Computed values

| Formula | Symmetry | System | Theory | Mean atomic volume [Å³ per atom] | experiment |
|---|---|---|---|---|---|
| GdFeO3-type LaTiO₃ | - | +1.5% biaxial strain in the (001) plane | PET-OMat-S (machine-learned potential) | 12.8 | unstrained LaTiO3 (Pnma): volume = 12.52 Å³/atom (diffraction) |
| Cu3Ni | I4/mmm | +2% uniaxial strain along [100] | MEAM (force field) | 11.6 | - |
| monoclinic Ru₂NbCN₂ | Pm, #6 | - | rVV10 | 11.4 | - |
| trigonal Ag₂InSn | P3m1, #156 | -1.6% biaxial strain in the (0001) plane | PET-MAD-S 1.6 (machine-learned potential) | 21.4 | - |
| Li2CuO2 | Immm | - | LDA | 9.3 | volume = 9.80 Å³/atom (diffraction) |
| hexagonal Hf₃C₂ | P6₃/mmc, #194 | - | PET-OMAD-S (machine-learned potential) | 15.0 | - |
| tetragonal CsRbCl₂ | P4/mmm, #123 | -1% biaxial strain in the (001) plane | PET-MAD-S 1.6 (machine-learned potential) | 32.4 | - |
| rhombohedral ZrVWC₂ | R3m, #160 | - | PET-OMat-S (machine-learned potential) | 12.3 | - |
| rhombohedral Co₃Au₃Sn₂ | R3m, #160 | - | LDA | 16.3 | - |
| cubic perovskite CsPbF₃ | - | - | PBE+D3(BJ) | 23.0 | volume = 21.77 Å³/atom (diffraction) |
| AlB3N4 | Imm2 | - | PET-MAD-S 1.6+D3(BJ) (machine-learned potential) | 9.8 | - |
| tetragonal Ca₄NSbBr₂ | I4̄m2, #119 | at 4 GPa | revPBE+D3(BJ) | 23.7 | - |
| orthorhombic NbOTe | Pmn2₁, #31 | - | PET-OMat-S (machine-learned potential) | 18.5 | - |
| BaPbZr2O6 | Pmm2 | - | SevenNet-0 (machine-learned potential) | 15.4 | - |
| rhombohedral Li₂Co₃NbO₈ | R3̄m, #166 | - | PET-MAD-S 1.6+D3(BJ) (machine-learned potential) | 9.5 | - |
| orthorhombic In₅Sc₃N₈ | Cmm2, #35 | - | SevenNet-l3i5 (machine-learned potential) | 15.5 | - |
| B2 NbRu | - | - | rVV10 | 16.3 | volume = 16.14 Å³/atom (diffraction) |
| orthorhombic HfV₃O₈ | Immm, #71 | at 3 GPa | PBE | 10.5 | - |
| orthorhombic Pb₈STe₇ | Pmmm, #47 | - | PBEsol | 32.4 | - |
| orthorhombic Hf₂Zr₃Ti₃Si₈ | Pmm2, #25 | at 9 GPa | PBEsol | 15.2 | - |
| cubic Na₂AgInF₆ | Fm3̄m, #225 | - | MACE-MPA-0+D3(BJ) (machine-learned potential) | 17.7 | - |
| wurtzite InP | - | - | GFN1-xTB (tight binding) | 26.7 | InP (F-43m): volume = 25.27 Å³/atom (diffraction) |
| tetragonal GeSi₇ | I4̄2m, #121 | -1% biaxial strain in the (001) plane | PBE | 20.6 | - |
| Li3Sb | P4/mmm | - | MACE-MPA-0 (machine-learned potential) | 18.7 | Li3Sb (Fm-3m): volume = 17.75 Å³/atom (diffraction) |